Compound & Space group & System & Theory & Remark & Result & expt. \\
\hline
TeSe$_{2}$ & C2 & uniaxial [010] strain of +1.6%, laterally clamped & r²SCAN+D3(BJ) & without LO-TO splitting & highest optical phonon frequency at Γ 198 1/cm & - \\
Sn$_{2}$ZnHgSb$_{4}$ & I$\bar{4}$ & - & r2SCAN & - & mean atomic volume 33.2 Å^3/atom & - \\
Ge$_{2}$Si & I4/mcm & - & HSE06 & - & mean atomic volume 17.7 Å^3/atom & - \\
isoferroplatinum (Pt$_{3}$Fe) & - & - & TASK & not the ground state & density of states within about 0.4 eV of the Fermi energy 0.701 states/eV per atom; near-E$_{F}$ spin polarization -26.40 %; largest atomic spin magnetic moment 3.695 μ_B & ordered moment 3.3 μB (for Fe, neutron diffraction) \\
HgMgSi$_{2}$P$_{4}$ & I$\bar{4}$ & - & PBEsol & without LO-TO splitting & highest optical phonon frequency at Γ 477 1/cm & - \\
La3LuNa4O4 & I4mm & - & r²SCAN+D3(BJ) & - & mean atomic volume 27.0 Å^3/atom & - \\
Al$_{4}$Ni$_{3}$Ru & P4/mmm & - & HSE06 & - & calculated E$_{gap}$ 0.00 eV & - \\
AlNaSe$_{2}$ & C2 & uniaxially strained by +2.4% along [010] & PBEsol & - & min. optical phonon freq. at Γ (imag. as negative) 48.02 1/cm; average electronic part of the relative permittivity 2.997; static refractive index n(0) averaged over directions 1.731 & - \\
ZrSe2I2 & C2/m & +2% biaxial strain in the (001) plane & LDA & - & total energy per atom referenced to zero strain 5.234 meV per atom; avg. in-plane stress (+ = tension) 1.324 GPa & - \\
InGeS3 & P-31m & - & evGW@r²SCAN & - & calculated E$_{g}$^dir 3.087 eV & - \\
CdGa4Bi4Se & R3m & - & r2SCAN & without LO-TO splitting & highest optical phonon frequency at Γ 223 1/cm & - \\
cubic diamond (C) & - & uniaxial [111] strain of +2.4%, laterally clamped & LCBOP (force field) & - & total energy per atom referenced to zero strain 11.83 meV per atom; applied uniaxial stress (σ > 0 for tension) 27.89 GPa & - \\
beta-Co$_{2}$As$_{2}$O$_{7}$ & C2/m & P = 15 GPa & r2SCAN & - & magnetic moment per atom 0.55 Bohr magnetons per atom & - \\
Al$_{2}$In$_{2}$NAs$_{3}$ & P$\bar{4}$m2 & - & HSE06 & - & mean atomic volume 22.0 Å^3/atom & - \\
AlScN$_{2}$ & R$\bar{3}$m & sheared by +4.5% between the [1$\bar{1}$00] and [11$\bar{2}$0] axes & MACE-MPA-0 (machine-learned potential) & - & total energy per atom referenced to zero strain 9.825 meV per atom; σ$_{shear}$ 6.983 GPa & - \\
Sn$_{2}$ZrS$_{5}$Se & P3m1 & (0001) plane strained biaxially by -1.6% & r²SCAN+D3(BJ) & - & strain perpendicular to the (0001) plane 0.984 % & - \\